{"compound": "monoclinic ordered Zn0.5Cd0.5P2", "space_group": "#7", "system": "+4.5% shear strain between [010] and [001]", "method": "HISS", "theoretical bandgap energy [eV]": 2.34}
{"compound": "cubic SrCaAgAs", "space_group": "#216", "system": "on the lattice of SrCaAgSb", "method": "r²SCAN0", "theoretical bandgap energy [eV]": 0.77}
{"compound": "La2Sb", "space_group": "P4/nmm", "method": "HISS", "theoretical bandgap energy [eV]": 0.00, "expt.": "La2Sb (I4/mmm): band gap 0 eV (a metal, no gap)"}
{"compound": "ilmenite NiTiO3", "space_group": "#148", "system": "+1.5% uniaxial strain along [1-100]", "method": "DFT-HSE06", "remark": "not the ground state", "theoretical bandgap energy [eV]": 4.08}
{"compound": "tetragonal AuMgCu2", "space_group": "#123", "method": "OFR2", "theoretical bandgap energy [eV]": 0.00}
{"compound": "tetragonal ordered In0.5Ga0.5Sb", "space_group": "#115", "system": "+1.8% shear strain between [110] and [001]", "method": "DFT (LDA)", "theoretical bandgap energy [eV]": 0.00, "expt.": "unstrained In0.5Ga0.5Sb (alloy, F-43m): band gap 0.43 eV"}
{"compound": "rhombohedral In2O3", "space_group": "#148", "system": "+2.25% shear strain between [11-20] and [1-100]", "method": "r²SCAN+D4", "theoretical bandgap energy [eV]": 1.80, "expt.": "unstrained In2O3 (Ia-3): band gap 2.7 eV (300 K, indirect)"}
{"compound": "tetragonal Ta3VCr8", "space_group": "#115", "method": "r²SCAN-L", "theoretical bandgap energy [eV]": 0.00}